Computed values

Sr2CuAl7 (P-4m2, no. 115) | revTPSS | formation energy -0.18 eV/atom
trinickel tellurate (R3, no. 146) | r²SCAN | volume 10.3 Å³/atom [expt.: volume = 10.34 Å³/atom (diffraction)]
RbLi3Se2 (C2/m, no. 12) | r²SCAN+rVV10 | elongation of the equilibrium shape 1.03 | flatness of the equilibrium shape 1.22 | share of the equilibrium shape on its main form of face 27 % | mean surface energy of the equilibrium shape 0.39 J/m² | formation energy of a 5 nm particle -1.290 eV per atom | sphericity of the equilibrium shape 0.903
KSmGeSe4(100) surface (P2_1, no. 4), against: water | band alignment in G0W0 (on r²SCAN's bands) (remark: 4f levels left out) | ionisation energy by G0W0 6.97 eV | electron affinity by G0W0 3.81 eV | margin for making hydrogen at pH 7 by G0W0 0.21 eV | margin for making oxygen at pH 7 by G0W0 1.72 eV | limiting margin for splitting neutral water by G0W0 0.21 eV
AgCuGa2O4 (P-6m2, no. 187) | r²SCAN | electronic permittivity by r2SCAN 5.55
V3Cr4 (R3m, no. 160) | r²SCAN | calculated band gap 0.00 eV
fcc cobalt metal(211) surface | r²SCAN | surface energy 2.69 J/m2 [expt.: Co (Fm-3m): mean surface energy = 2.282 J/m² (high temperature, near melting point)]
InZr3N2 (P6_3/mmc, no. 194) | PBEsol | volume 15.2 Å³/atom
Hg2GeTe4(001) surface (I-4, no. 82) | r²SCAN | surface energy 0.21 J/m2
KCu4S4(10-10) surface (P-3m1, no. 164) | r²SCAN | work function 3.96 eV
Hf5Ge2Si2 (Pnma, no. 62) | r²SCAN | shear modulus 84 GPa | Young's modulus 210 GPa
Hf3Zr5N8 (R-3m, no. 166) | r²SCAN | formation energy -1.94 eV/atom
LiBiSiO4 (Pna21) | r²SCAN | volume 12.7 Å³/atom
BaZn2Si2O7(110) surface (Cmcm, no. 63) | G0W0@r²SCAN, with the vacuum from r²SCAN (remark: about 1.4 eV less on a face of like energy) | electron affinity by G0W0 at the most stable face 2.52 eV | ionisation energy by G0W0 at the most stable face 8.95 eV
InGaTeSe (P-6m2, no. 187) | DD-RSH-CAM with spin-orbit coupling | calculated excess of the least direct gap over the band gap by DD-RSH-CAM 0.00 eV
Sr3B2N4 (Pm-3m) | HSE06 with spin-orbit coupling | calculated band gap 3.06 eV
Ni(OH)F (R3m, no. 160) | r²SCAN+U+rVV10 | calculated least direct gap 4.01 eV
kravtsovite (PdAg2S), (130) face | RPBE | surface energy 0.39 J/m2
V6Fe7(10-14) surface (R-3m, no. 166) | r²SCAN | surface energy 2.69 J/m2
YTaRu2(110) surface (Fm-3m, no. 225) | r²SCAN | surface energy 1.88 J/m2
PaSbO5(11-2) surface (C2/c, no. 15) | r²SCAN | surface energy 1.01 J/m2
ScRhSi2(211) surface (Pnma, no. 62) | r²SCAN | work function 4.24 eV
La5Ni2Al3 (Cmcm, no. 63) | r²SCAN | magnetic moment 0.00 μB/atom
Ti6AuSn (Pm-3, no. 200) | r²SCAN | density 7.31 g/cm³ | energy above competing phases 10 meV/atom | cohesive energy 4.70 eV/atom | states at Fermi level 0.61 per eV per atom
HfPtAl(11-21) surface (P-62m, no. 189) | RPBE (remark: on the PtAl side of (11−21), next to Al and Hf) | barrier to splitting adsorbed CO in RPBE 1.12 eV | transition-state energy for splitting CO in RPBE -0.39 eV
FeIn31Sn16Se16 (P2) | r²SCAN+rVV10 | density 5.47 g/cm³ | cohesive energy 3.16 eV/atom
Pb2Ti3O8 (C2/m), wavelength: 365, thickness: 1000, diameter: 30, bias: 2, gap: HSE06, bands: semilocal | HSE06, with r²SCAN's spin-orbit correction | calculated band gap in the photodiode 2.76 eV
Ga3AlP4 (I-42m, no. 121) | r²SCAN+rVV10 | shear modulus 56 GPa | Young's modulus 139 GPa
Tb2Ni2In (Cmmm, no. 65) | r²SCAN | density 9.00 g/cm³ | energy above competing phases -32 meV/atom | states at Fermi level 0.53 per eV per atom
Rb2Sb4S7(10-2) surface (P2_1/c, no. 14) | r²SCAN | ionization potential 4.48 eV
MgZn2As2 (P-3m1, no. 164) | r²SCAN | volume 19.0 Å³/atom
CdIn2SiN4 (I-42m, no. 121) | DD-r²SCANH with spin-orbit coupling | excess of the least direct gap over the band gap by DD-r2SCANH 0.47 eV